[PBEsol+SOC] Rh₂AgGe (Fm3̄m): computed energy band gap = 0.00 eV
[MACE-MPA-0 (machine-learned potential)] Au2AgSn (P4/mmm): C44 = 17.04 GPa, Hill-averaged Poisson ratio = 0.428
[MGGAC] Cs₄Ge₂Cl₄IBr₃ (Amm2) (remark: doubtful: the k-mesh, or the interpolation on it, may be too coarse): strong-absorption onset (α = 10 μm⁻¹) = 2.385 eV, reflectivity R(λ = 589 nm) = 14.68 %, real refractive index (589 nm) = 2.242, optical constant k at λ = 589 nm = 0.018
[PBEsol] ZrVMoGa₄ (I4̄m2): cell volume per atom = 15.4 Å³/atom
[r2SCAN+rVV10] HfSnPtS₆ (P3̄1m): heat of formation = -0.97 eV atom⁻¹
[HSE06] orthorhombic perovskite SrMoO₃ (Imma), +1.5% [001] uniaxial strain (remark: doubtful): DOS within ~0.2 eV of E_F = 0.347 states/eV per atom, strain energy E_s = 1.743 meV atom⁻¹, uniaxial stress (tension positive) = 2.989 GPa
[PET-OMAD-S (machine-learned potential)] Cd₃Se₂Te (P31m): cell volume per atom = 30.1 Å³/atom
[optB88-vdW] Cd₂YPt (Cmcm): DOS within ~0.2 eV of E_F = 0.456 states/eV per atom
[r2SCAN+D3(BJ)] C6H7BrO3 (P1): computed energy band gap = 4.96 eV
[rev-vdW-DF2] AuPSe2 (Pm): DOS within ~0.2 eV of E_F = 0.158 states/eV per atom, Fermi-surface average of v_F = 2.970 10⁵ m/s
[HSE06] PuIn₃ (Pm3̄m) (remark: not the ground state; doubtful): DOS within ~0.2 eV of E_F = 1.390 states/eV per atom, spin polarization around the Fermi energy = 66.13 %, max. atomic spin moment m_s = 5.211 μB
[SOGGA] AgNCO (P1̄) (remark: doubtful: it includes the strain energy of another functional's geometry): heat of formation = 0.37 eV atom⁻¹
[r2SCAN] Cd₂Zn₄S₂TeSe₃ (Cm), +2% [001] uniaxial strain: m_e* = 0.13 m_e
[optB88-vdW+U+SOC] Ba₂UAu₂S₅ (C2/m): computed energy band gap = 0.57 eV
[PBEsol] IrCu₇ (P6̄m2): heat of formation = 0.30 eV atom⁻¹
[HSE06+D3] C₇H₆Cl₄N₂O₂ (Cc), at p = 2 GPa (remark: doubtful: two programs disagree under rVV10): directionally averaged hole effective mass (harmonic mean) = 4.612 m_e
[MS2] Mg₂BeZn₂Te₅ (I4̄m2), -1.6% [110] uniaxial strain: computed direct gap E_g,dir = 2.184 eV
[LDA] Ti₃Ga₂ (P4/mbm): C33 = 143.5 GPa, C44 = 114.4 GPa, Hill-averaged Poisson ratio = 0.297, longitudinal wave speed c_L in a polycrystal = 6.089 km/s, S-wave velocity of the polycrystalline material = 3.274 km/s, elastic Debye temperature θ_D = 437.2 K
[PBEsol] Ba3Al2In4 (C2/m), at 1.5 GPa: DOS within ~0.2 eV of E_F = 0.503 states/eV per atom
[PBEsol+U+SOC] half-Heusler TbPtSb: total magnetic moment per atom = 1.98 μ_B/atom
[PET-OMat-S (machine-learned potential)] TiNi4Pt5 (P4/mmm): cell volume per atom = 13.7 Å³/atom
[SevenNet-0 (machine-learned potential)] CuAgAl₂Te₄ (P1), ε_biax = +3% in the (001) plane: cell volume per atom = 30.8 Å³/atom
[BEEF-vdW] Li₂MgSnTe₄ (I4̄): heat of formation = -0.69 eV atom⁻¹
[r2SCAN] BaPbHf₂O₆ (Pmm2) (remark: without LO-TO splitting): ω_max(Γ) = 744 1/cm
[PBEsol] ZnGaSnBi₃ (Imm2): DOS within ~0.2 eV of E_F = 0.147 states/eV per atom, Voigt–Reuss–Hill shear modulus = 16.90 GPa, Young's modulus E in the Hill approximation = 44.50 GPa, Hill-averaged Poisson ratio = 0.317, longitudinal wave speed c_L in a polycrystal = 2.938 km/s, S-wave velocity of the polycrystalline material = 1.522 km/s
[HSE06] La₂AgGa (Fm3̄m): heat of formation = -0.47 eV atom⁻¹
[SevenNet-0 (machine-learned potential)] Y₂Hf₂Rh₃ (R3̄m): cell volume per atom = 21.8 Å³/atom
[PBEsol] Rb2Pt3S4 (Fmmm), -2% biaxial strain in the (001) plane: a-axis lattice constant = 6.254 angstrom, b lattice parameter = 10.63 angstrom, unit-cell parameter c = 13.12 angstrom, crystal density = 6.737 g cm⁻³, ⟨d_NN⟩ = 2.606 angstrom, shortest Rb nearest-neighbour distance = 3.551 angstrom; vs lab value: Rb2Pt3S4 (Fmmm): a = 6.39, b = 10.84, c = 13.3 Å (diffraction, on the paper's own axes)
[AM05] YGaN₂ (P3m1): heat of formation = -1.02 eV atom⁻¹
[r2SCAN] In₄AlP₂Sb₃ (Imm2): directionally averaged hole effective mass (harmonic mean) = 0.086 m_e, Voigt–Reuss–Hill shear modulus = 27.86 GPa, Young's modulus E in the Hill approximation = 71.46 GPa, Hill-averaged Poisson ratio = 0.282, Vickers hardness H_V from an empirical formula = 4.207 GPa
[LDA] TcPdO₄ (P2₁/c): computed energy band gap = 0.00 eV
[HSE12] Nb₄Al₃ (P6/mmm): DOS within ~0.2 eV of E_F = 0.437 states/eV per atom